Computed values

AuBa2P (R-3m, no. 166) by hybrid DFT (HSE06) => calculated direct band gap 1.203 eV
SnSi7 (Cm), +1.6% biaxial strain in the (001) plane, other dimensions held by DFT (r2SCAN) => calculated direct band gap 0.775 eV
Ga3AlSb3As (Cm) by HSE12 => calculated direct band gap 0.739 eV
SnZnBeSiAs4 (I-4, no. 82) by hybrid DFT (HSE06) => calculated direct band gap 1.784 eV
Hg2MgTe3 (I-4m2, no. 119), using the CdHg2Te3 cell parameters by SOGGA (remark: doubtful: the gap is so narrow that the bands may be crossed or inverted) => calculated direct band gap 0.139 eV
orthorhombic lanthanum tantalate by RS-DDH+SOC => calculated direct band gap 5.428 eV
Bi4O7 (P-1, no. 2) by DD-r²SCANH => calculated direct band gap 2.731 eV [expt.: band gap = 1.82 eV (powder, UV-vis diffuse reflectance)]
MgHg2Zn3S6 (P3m1), at 0.5 GPa by hybrid DFT (HSE06) => calculated direct band gap 1.858 eV
Pb4SnSe2Te3 (R3m) by HISS => calculated direct band gap 1.013 eV
NaLi2As (R3m) by B3PW91 => calculated direct band gap 1.364 eV
Al2TeSe4 (I4/m) by LDA (VWN) => calculated direct band gap 1.752 eV
GaAgGeSe4 (I-4, no. 82), uniaxial [100] strain of +2.4% by hybrid DFT (HSE06) => calculated direct band gap 2.222 eV, strain energy per atom 1.496 meV atom⁻¹, applied uniaxial stress (σ > 0 for tension) 0.779 GPa [expt.: unstrained Ag0.5Ga0.5Ge0.5Se2 (alloy, I-42d): band gap = 1.85 eV (optical absorption)]
Ga6NP4As (P3m1) by hybrid DFT (HSE06) => calculated direct band gap 0.259 eV
BiCsS2 (R-3m, no. 166) by BLYP => calculated direct band gap 1.581 eV [expt.: BiCsS2 (β, CsSbS2 type, P21/c): band gap = 1.43 eV]
Zn2MgAs2 (P-3m1, no. 164) by hybrid DFT (HSE06) => calculated direct band gap 1.556 eV, directionally averaged hole effective mass (harmonic mean) 0.203 m_0
theta-alumina, -2% biaxial strain parallel to (001) by hybrid DFT (HSE06) => calculated direct band gap 7.174 eV [expt.: unstrained Al2O3 (α, R-3c): band gap = 8.7 eV (single crystal)]